First-principles data

compound & symmetry & system & method & remark & result & lab value \\
\hline
MoZnAl$_2$ & I-4m2, no. 119 & - & WC & - & cell volume per atom 14 Å³/atom & - \\
silver tungsten sulfide (Ag$_2$WS$_4$) & I-42m, no. 121 & on the lattice of Ag2WSe4 & SCAN & - & computed electronic band gap 1.4 eV & - \\
L12 Pt$_3$In & - & - & DFT (LDA) & - & near-Fermi-level density of states (DOS, window half-width ≈ 0.2 eV) 0.724 states/eV per atom; average Fermi velocity 4.085 10⁵ m/s & - \\
Sn3PtS3Se5 & P3m1 & - & DFT-HSE06 & - & computed direct band gap 1.557 eV; harmonic average of the effective mass of holes over crystal directions 1.084 m0 & - \\
Cs$_2$HfCl$_4$Br$_2$ & C2/m, no. 12 & +3% biaxial strain in the (100) plane & DFT-PBEsol & without LO-TO splitting & highest phonon wavenumber at q = 0 (without LO–TO splitting) 302 cm^-1 & - \\
NiVF$_6$ & R-3, no. 148 & - & r2SCAN+rVV10 & not the ground state & magnetization M 0.4 Bohr magnetons per atom & - \\
Sn3Si2 & Imm2 & -1% uniaxial strain along [010] & DFT-r2SCAN & - & near-Fermi-level density of states (DOS, window half-width ≈ 0.2 eV) 0.041 states/eV per atom; E$_{strain}$ 0.898 meV atom⁻¹; uniaxial tensile stress (negative in compression) -0.979 GPa & - \\
Ga$_2$Si$_2$O$_7$ & Fd-3m, no. 227 & - & OFR2 & - & CBM effective mass 0.27 m0 & - \\
Mg$_4$ZnS$_5$ & I-4m2, no. 119 & - & PET-OMat-S (machine-learned potential) & - & heat of formation -1.3 eV atom⁻¹ & - \\
Ta$_6$O & C2/m, no. 12 & - & DFT-HSE06 & - & near-Fermi-level density of states (DOS, window half-width ≈ 0.2 eV) 0.409 states/eV per atom & - \\
SnGe$_4$C & I-4m2, no. 119 & - & v2-sregTM & - & computed electronic band gap 0.0 eV & - \\
TiRuAl$_2$ & F-43m, no. 216 & - & DFT-PBEsol & - & heat of formation -0.6 eV atom⁻¹ & - \\
MoCrB$_2$ & Amm2, no. 38 & - & TPSS & - & computed electronic band gap 0.0 eV & - \\
RhCu$_4$ & I4/mmm, no. 139 & - & DFT-PBEsol & - & near-Fermi-level density of states (DOS, window half-width ≈ 0.2 eV) 0.800 states/eV per atom; modulus of rigidity (Hill average) 61.13 GPa; Hill Young's modulus E$_H$ 165.4 GPa; single-crystal elastic constant C11 259.1 GPa; single-crystal elastic constant C12 142.0 GPa; single-crystal elastic constant C13 171.8 GPa & - \\
TaPt$_2$ & Immm, no. 71 & at 3 GPa & HSEsol & - & lowest Γ-point phonon frequency excluding acoustic modes (imaginary reported as negative) 116.6 cm^-1 & - \\
YPt$_3$Ge & P4mm, no. 99 & - & DFT-HSE06 & - & compression modulus 136 GPa & - \\
SrPdAu$_4$ & P-6m2, no. 187 & - & DFT-PBEsol & - & cell volume per atom 20 Å³/atom & - \\
Cd$_2$Zn$_2$SeTe$_3$ & P3m1, no. 156 & - & WC & doubtful: it includes the strain energy of another functional's geometry & heat of formation -0.4 eV atom⁻¹ & - \\
BaAg$_4$La & F-43m, no. 216 & - & PET-OMat-S (machine-learned potential) & - & modulus of rigidity (Hill average) 6.09 GPa; Hill Young's modulus E$_H$ 17.49 GPa; single-crystal elastic constant C11 54.25 GPa; single-crystal elastic constant C12 39.78 GPa; single-crystal elastic constant C44 5.43 GPa; Poisson's ratio (Voigt–Reuss–Hill average) 0.435 & - \\
Cd$_2$ZnTe$_3$ & Cmc2$_1$, no. 36 & - & DD-RSH-CAM & - & computed electronic band gap 2.0 eV & - \\
Ga$_3$AlAsSb$_3$ & Cm, no. 8 & - & DFT-r2SCAN & - & harmonic average of the effective mass of holes over crystal directions 0.104 m0 & - \\
InB$_3$N$_4$ & Cm, no. 8 & +1% biaxial strain in the (001) plane, other dimensions held & DFT-PBEsol & - & computed direct band gap 0.756 eV & - \\
GaAlAsSb & Pmc2$_1$, no. 26 & - & MVS & - & harmonic average of the effective mass of holes over crystal directions 0.275 m0 & - \\
Ba2BiNbO6 & R-3 & -1% biaxial strain in the (0001) plane & DFT-PBEsol & - & computed direct band gap 2.067 eV & Ba2BiNbO6 (double perovskite, R-3): smallest direct gap 3.24 eV (film, UV-vis transmission and reflection) \\
B$_4$AsP$_3$ & P6$_3$mc, no. 186 & - & r2SCAN+D3(BJ) & - & computed electronic band gap 1.1 eV & - \\
Mg$_5$Se$_2$Te$_3$ & I-4m2, no. 119 & +1.6% uniaxial strain along [001] & DFT-r2SCAN & - & lattice parameter a 4.416 Å; c lattice constant 31.47 Å; mass per unit volume 3.584 g/cm3; average nearest-neighbour interatomic distance 2.696 Å; shortest Se nearest-neighbour distance 2.609 Å; maximum first-shell bond length around selenium 2.616 Å & - \\
CuCd2GaS4 & I-4 & - & PBEsol+U & - & harmonic average of the effective mass of holes over crystal directions 0.325 m0 & - \\
LaPdInGa$_2$ & I-4m2, no. 119 & on the lattice of LaPdHgGa2 & r2SCAN+SOC & - & near-Fermi-level density of states (DOS, window half-width ≈ 0.2 eV) 0.384 states/eV per atom & - \\
CaPb$_4$Se$_5$ & I4/m, no. 87 & - & r2SCAN+rVV10+SOC & - & cell volume per atom 28 Å³/atom & - \\
MnAl$_4$ & Im-3m, no. 229 & - & DFT-r2SCAN & - & cell volume per atom 18 Å³/atom & - \\
Ba$_4$SrO$_5$ & I4/m, no. 87 & +2.25% shear strain between [110] and [001] & DFT-PBEsol & - & ε(0) 90 & - \\
CsCl-type PdIn & - & +0.75% uniaxial strain along [111] & DFT-PBEsol & without LO-TO splitting & highest phonon wavenumber at q = 0 (without LO–TO splitting) 147 cm^-1 & - \\